compound  space group  case  theory  remark  result  measured
SrLa2SnO6  R-3  -  DFT-HSE06  -  calculated band gap 5.35 eV  -
LaY2LuO6  P3m1  -  DFT-r2SCAN  -  heat of formation -3.75 eV/atom  -
Ir2CuZn  P4mm  -0.75% uniaxial strain along [100]  DFT-r2SCAN  -  V/N 13.4 Å^3/atom  -
K2CdBr2Cl2  C2/m  -  PBEsol+D3  doubtful: it includes the strain energy of another functional's geometry  ΔE_mix vs. C2/m K2CdBr4 and C2/m K2CdCl4 5.821 meV/atom  -
V5Pd  Cmmm  at 4.5 GPa  DFT-PBEsol  -  DOS near EF (about ±0.2 eV) 0.873 states/eV per atom  -
Mg3Pt2Cu  P4/mmm  -  rSCAN  -  DOS near EF (about ±0.2 eV) 0.249 states/eV per atom  -
Mg2Zn3S3Te2  R3m  +2% uniaxial strain along [1-100]  AM05  -  strain energy per atom 1.843 meV/atom; longitudinal stress in uniaxial tension (+) or compression (−) 1.186 GPa  -
TiAuGa  F-43m  -3.6% biaxial strain in the (001) plane  MACE-MPA-0 (machine-learned potential)  -  V/N 18.7 Å^3/atom  -
B1 NaBr  -  at 1.5 GPa  DFT-PBEsol  -  V/N 24.5 Å^3/atom  NaBr (Fm-3m) at ambient pressure: volume = 26.64 Å³/atom (diffraction)
TaSi  Pnma  +0.5% uniaxial strain along [001]  OFR2  -  DOS near EF (about ±0.2 eV) 0.503 states/eV per atom; strain energy per atom 0.372 meV/atom; longitudinal stress in uniaxial tension (+) or compression (−) 1.678 GPa  -
Ga3BN2P2  P-4m2  -  HSEsol  -  calculated band gap 1.02 eV  -
Cu2SnSb  R3m  -  DFT-HSE06  -  DOS near EF (about ±0.2 eV) 0.346 states/eV per atom; mean Fermi speed 10.67 10⁵ m/s  -
TaNb2Cr2Mo  Cmmm  +1.2% biaxial strain in the (010) plane  DFT (LDA)  -  V/N 14.9 Å^3/atom  -
ZnMgS2  P4/mmm  -  DFT-r2SCAN  -  heat of formation -1.18 eV/atom  -
InAu2Sb  R-3m  -  DFT-PBEsol  without LO-TO splitting  ω_max(Γ) 125 cm^-1  -
Cs2Pd3Se4  Fmmm  on the lattice of Cs2Ni3Se4  DFT-HSE06  -  calculated band gap 1.53 eV  -
hexagonal Mn3Ge  P63/mmc  +2.4% biaxial strain in the (0001) plane  DFT-r2SCAN  -  lattice parameter a 5.584 angstrom; cell length c 4.360 angstrom; ρ 6.699 g/cm3; mean distance to the closest neighbouring atom 2.699 angstrom; smallest first-neighbour distance of manganese 2.699 angstrom; longest Mn–X distance (X = first-shell neighbor) 2.827 angstrom  unstrained Mn3Ge (D0_19, P63/mmc): a = 5.347 Å (composition Mn3.4Ge)
Bi2Sb2S3  R-3m  -  rVV10  -  B0 41 GPa  -
InAl5N4P2  R3  -  DFT-PBEsol  without LO-TO splitting  ω_max(Γ) 801 cm^-1  -
ZrPdAg2  I4/mmm  -  MS2  -  heat of formation -0.30 eV/atom  -
CsKLi2Se2  P4mm  -  PET-MAD-S 1.6 (machine-learned potential)  -  wavenumber of the lowest-lying optical phonon at the Brillouin zone centre (negative if imaginary) 65.17 cm^-1; mean κ_lat (T = 300 K) 1.336 W m-1 K-1; phonon thermal conductivity perpendicular to the c-axis at 300 K 1.745 W m-1 K-1; lattice thermal conductivity parallel to c (300 K) 0.517 W m-1 K-1; average κL at 300 K (isotopically pure) 1.348 W m-1 K-1  -
La5ScIn2N2  I4/mmm  -  r2SCAN+SOC  -  heat of formation -1.04 eV/atom  -
Mo2STe3  P-3m1  -  DFT (LDA)  -  V/N 22.2 Å^3/atom  -
ScRu2Ga  Fm-3m  on the lattice of ScCu2Ga  BEEF-vdW  -  DOS near EF (about ±0.2 eV) 1.179 states/eV per atom; mean Fermi speed 3.299 10⁵ m/s  -
Nb2AlC  R3m  -  DFT-PBEsol  -  DOS near EF (about ±0.2 eV) 0.386 states/eV per atom; mean Fermi speed 4.881 10⁵ m/s; directionally averaged bare plasma frequency 4.711 eV; Drude ħω_p (ab-plane component) 5.529 eV; Drude ħω_p (c-axis component) 2.334 eV; bulk resistivity × MFP, directional mean 12.71 10⁻¹⁶ Ω m²  -
Li2InBiCl6  R-3  -  DFT-PBEsol  -  hole conductivity effective mass (directional harmonic mean) 0.696 m₀; G_VRH 8.25 GPa; isotropic Young's modulus in the Voigt–Reuss–Hill (VRH) scheme 21.29 GPa; Poisson's ratio (Voigt–Reuss–Hill average) 0.291; polycrystalline longitudinal sound velocity 2.923 km s⁻¹  -
GaTaO4  Cmmm  +1% uniaxial strain along [100]  DFT-PBEsol  -  wavenumber of the lowest-lying optical phonon at the Brillouin zone centre (negative if imaginary) 105.8 cm^-1; mean κ_lat (T = 300 K) 16.09 W m-1 K-1; average κL at 300 K (isotopically pure) 16.14 W m-1 K-1  -
Zr2SnS3Se3  P3m1  -  DFT (LDA)  doubtful: the gap is so narrow that the bands may be crossed or inverted  calculated Eg (direct) 0.878 eV  -
TaTiSi  Fmmm  -  DFT-PBEsol  -  polycrystalline longitudinal sound velocity 6.199 km s⁻¹; vt (polycrystal) 3.668 km s⁻¹; Debye temperature from elastic wave velocities 485.4 K  -
Ta4RhAu3  I4/mmm  -  HSE12  -  calculated band gap 0.00 eV  -
Y4ZrNbZn6  C2/m  -  PBEsol+DMFT  -  calculated band gap 0.00 eV  -
LiMgSb  P63mc  -  r2SCAN0  -  calculated Eg (direct) 3.042 eV  -